First-principles data

Ca5Cu2Ir2O12 (space group P1) / r²SCAN / gap slope with pressure: -13.4 meV/GPa / calculated gap slope with log volume: 1.33 eV / calculated least direct gap slope with log volume: 1.04 eV / log moment slope with log volume: 0.19 / hydrostatic bulk modulus: 99.0 GPa
CoCu (space group R-3m) / r²SCAN / states at the Fermi level per eV per atom of its element (Co 3d): 0.66 / states at the Fermi level per eV per atom of its element (Cu 3d): 0.12
Nb8O3(PO4)(P2O7)7 (space group P1) / r²SCAN / other spins edge below the valence band top: 2.39 eV / other spins edge above the conduction band bottom: 0.04 eV
NiAuGa4 (space group P4/mmm) / r²SCAN / absorption of a small sphere in water (400 to 700 nm): 14 μm²/μm³ / absorption of a small sphere in water (700 to 1350 nm): 3.8 μm²/μm³
ZnMoO4 (space group C2/m) / r²SCAN / volume: 13 Å³/atom; vs lab value: ZnMoO4 (P-1): volume = 14.27 Å³/atom (diffraction)
TlEuPS4 (space group Pnma), europium-151 Mössbauer spectra / r2SCAN+rVV10 / isomer shift against EuF3 (Eu): -12.8 mm/s / quadrupole coupling (Eu): -10.06 mm/s / field gradient Vzz (Eu): -8.01 ×10²¹ V/m² / field gradient's asymmetry (Eu): 0.46
Mg6Rh2Pd (space group P-3m1) / r²SCAN / volume: 17 Å³/atom
Nb2V3Ge (space group P63/mmc) / r²SCAN / field gradient Vzz (Nb): -4.36 ×10²¹ V/m² / field gradient's asymmetry (Nb): 0.00 / quadrupole coupling size (Nb): 33.7 MHz / highest NQR line (Nb): 5.62 MHz / field gradient Vzz (V): 1.22 ×10²¹ V/m² / field gradient's asymmetry (V): 0.81
Sr3Rh2PaO9 (space group C2/m) / r²SCAN / sizes of spin moments (with spin-orbit coupling, Rh): 0.25 μB
In2SnSe4 (space group C2/m) / r2SCAN+rVV10 / states at the Fermi level: 0.038 per eV per atom
Pd5Ga (space group Cmmm) / r²SCAN / states at the Fermi level: 0.90 per eV per atom
ScNiB4 (space group Pbam) / r²SCAN / quadrupole coupling size (Ni): 14.3 MHz / highest NQR line (Ni): 7.29 MHz